Comparing methods with experiment: volume

C10H4F3NO2S (P21/c): lab: 11.35 Å³/atom (120 K, diffraction) | calculated: HSE06+D3(BJ) 11.4 Å³/atom; rVV10 10.88 Å³/atom; r²SCAN+D3(BJ) 10.93 Å³/atom
ReI3 (P21/m): lab: 35.92 Å³/atom (diffraction) | calculated: r²SCAN+rVV10 36.64 Å³/atom
AlVTe2O8 (P21/c): lab: 13.05 Å³/atom (298 K, diffraction) | calculated: r²SCAN+U+rVV10 12.67 Å³/atom; PBE 14 Å³/atom; SCAN 12.88 Å³/atom; r2SCAN 13.07 Å³/atom; PBE0 13.53 Å³/atom; vdW-DF2 14.14 Å³/atom; rev-vdW-DF2 12.88 Å³/atom; LDA 11.99 Å³/atom
PrPdCd (P-62m): lab: 22.76 Å³/atom (diffraction) | calculated: r2SCAN 23.27 Å³/atom
hanawaltite (Hg7O3Cl2): lab: 22.09 Å³/atom (diffraction) | calculated: HSE06 23.69 Å³/atom; PBEsol 22.11 Å³/atom; r²SCAN+D4 22.27 Å³/atom; CHGNet 0.3.0 (machine-learned potential) 25.46 Å³/atom; r2SCAN 22.74 Å³/atom
Cs2AgTaS4 (Fddd): lab: 32.40 Å³/atom (diffraction) | calculated: MACE-MPA-0 (machine-learned potential) 34.5 Å³/atom; PBEsol 31.53 Å³/atom; r2SCAN 33.3 Å³/atom; PBE 34.2 Å³/atom; PET-MAD-S 1.6 (machine-learned potential) 32.96 Å³/atom; r²SCAN+rVV10 31.81 Å³/atom; AM05 32.84 Å³/atom; HSEsol 31.52 Å³/atom
Ce2IrIn8 (P4/mmm): lab: 24.19 Å³/atom (298 K, diffraction) | calculated: r2SCAN 24.53 Å³/atom; PBE 24.88 Å³/atom
Ca2RuO4 (Pbca): lab: 12.69 Å³/atom (diffraction) | calculated: r²SCAN+rVV10 12.43 Å³/atom; HSE06 12.7 Å³/atom; r2SCAN 12.74 Å³/atom
C18H18Br2O10 (P-1): lab: 10.44 Å³/atom (120 K, diffraction) | calculated: r²SCAN+rVV10 9.83 Å³/atom
Zr9Ni11 (I4/m): lab: 16.13 Å³/atom (diffraction) | calculated: r2SCAN 15.87 Å³/atom; PBE 16.15 Å³/atom
NaEr(PO4)F (C2/m): lab: 11.95 Å³/atom (diffraction) | calculated: r2SCAN 11.71 Å³/atom
C6H5O4N3 (P-1): lab: 10.06 Å³/atom (85 K, diffraction) | calculated: r²SCAN+rVV10 9.66 Å³/atom
K2Mn(SO4)2·2H2O (P-1): lab: 11.94 Å³/atom (diffraction) | calculated: LDA 10.98 Å³/atom; B3LYP 12.52 Å³/atom; PBE0 12.21 Å³/atom; vdW-DF-cx 11.88 Å³/atom; revTPSS 12.34 Å³/atom; r2SCAN 11.8 Å³/atom; PBE 12.58 Å³/atom; HSE06 12.23 Å³/atom
LiH2AsO4 (Pna21): lab: 11.31 Å³/atom (diffraction) | calculated: the RPA on the volume (on r²SCAN's orbitals) 11.41 Å³/atom; r2SCAN 11.27 Å³/atom; r²SCAN+D4 11.07 Å³/atom
NpN2 (Fm-3m): lab: 12.57 Å³/atom (298 K, diffraction) | calculated: rMS-RPBEl 11.68 Å³/atom; r2SCAN 11.9 Å³/atom; HSE06 11.79 Å³/atom; LDA 11.29 Å³/atom; PET-OMat-S (machine-learned potential) 11.9 Å³/atom; PBEsol 11.48 Å³/atom
rock-salt TmAs: lab: 23.28 Å³/atom (diffraction) | calculated: PBEsol 23.23 Å³/atom; PBE0 23.43 Å³/atom; r2SCAN 23.38 Å³/atom; OFR2 22.79 Å³/atom; r²SCAN+D4 23.15 Å³/atom; HSE06 23.42 Å³/atom; PBE 23.61 Å³/atom; LDA 21.88 Å³/atom